Formula; Space group; Case; Method; Remark; Result; experiment
Zn5CdO6; No. 146; neutral oxygen-site vacancy (site 1 of 4), vs. pure elements, 24 atoms/cell; DFT-PBE; doubtful: it includes the strain energy of another functional's geometry; formation energy 3.68 eV; -
MgFe2O3; I4/mmm; (001) surface, 19.3 Å film; DFT-PBEsol; -; surface energy 1.03 J/m²; -
In; I4/mmm; (001) surface, 8.6 Å film; DFT-PBE; -; work function 3.97 eV; In (I4/mmm): work function = 4.12 eV
ZrHfO4 (010); No. 7; t_film = 10.1 Å; HSE06@PBE; -; electron affinity 3.00 eV; -
WZ AlAs (10-10); -; t_film = 13.9 Å; PET-MAD-S 1.6 (machine-learned potential); -; surface energy 0.75 J/m²; -
WTa2Si6 (001); No. 21; t_film = 19.6 Å; DFT-PBE; -; work function 3.90 eV; -
V2CAs (11-20); No. 194; t_film = 7.7 Å; DFT-r2SCAN; -; density of states within about 0.2 eV of the Fermi level 0.806 states/eV per atom; -
TiN; P-6m2; -; DFT-PBEsol; -; "density of states within about 0.2 eV of the Fermi level 0.685 states/eV per atom; mean Fermi velocity 2.759 10⁵ m/s; spin polarisation near the Fermi level 28.11 %; largest spin moment on one atom 0.251 μB"; -
AlCrMo; No. 107; -; DFT-PBE; doubtful; formation energy -0.11 eV per atom; -
matlockite-type CaHBr; -; 2D sheet, 2-layer; PBE+D3; -; ionization energy 6.87 eV; -
FeB; Cmcm; (001) surface, 5.9 Å film; DFT-r2SCAN; -; work function 4.98 eV; FeB (Pnma): work function = 3.6 eV
AlTa3C2 MAX phase; -; -; DFT-PBEsol; -; "lattice constant a 3.077 Å; lattice constant c 19.13 Å"; a = 3.1, c = 19.2 Å (293 K, diffraction)
In3AlN4; No. 215; -; optB88-vdW; -; volume 14.8 Å³ per atom; -
ZnCdSeTe (11-20); No. 160; t_film = 4.3 Å; DFT-PBEsol; -; surface energy 0.28 J/m²; -
Ga3InSe4; No. 8; 2D sheet, 1 monolayer; r²SCAN+D3(BJ); -; cleavage energy 0.25 J/m²; -
beta-quartz SiO2; -; -; MACE-MPA-0 (machine-learned potential); -; formation energy -2.97 eV per atom; SiO2 (phase not stated): formation enthalpy = -217.7 kcal/mol, or -3.147 eV/atom (298 K, crystalline)
rh-In2O3 (0001); -; t_film = 4.8 Å; DFT-PBEsol; -; "mean distance to the nearest neighbour 2.024 Å; distance between the film's outermost nuclei 3.116 Å; shortest distance between two atoms 1.991 Å"; -
WTaS2Se2; No. 156; -; DFT (LDA); -; density of states within about 0.4 eV of the Fermi level 0.350 states/eV per atom; -
Ti3O2; No. 167; -; PBE+D2; doubtful; density of states within about 0.2 eV of the Fermi level 0.314 states/eV per atom; -
SnSi4C5; No. 160; neutral silicon antisite on the tin site, supercell of 40 atoms; DFT-PBEsol; -; "calculated widest gap near the Fermi level 1.258 eV; calculated gap between filled and empty levels 1.258 eV"; -
SnHfS2Se2; No. 10; -; PET-OMAD-S+D3(BJ) (machine-learned potential); -; "shear modulus (Hill average) 26.98 GPa; Young's modulus (Hill average) 66.85 GPa; Poisson's ratio (Hill average) 0.239"; -
Li2GeO3 (100); No. 36; t_film = 4.8 Å; DFT-PBEsol; -; electron affinity 2.38 eV; -
cubic Bi2Pt; -; silver substituting for platinum, 25% Ag doping; DFT-r2SCAN; -; density of states within about 0.4 eV of the Fermi level 0.408 states/eV per atom; -
AuKS; No. 63; -; WC; -; volume 26.4 Å³ per atom; volume = 26.89 Å³/atom (diffraction)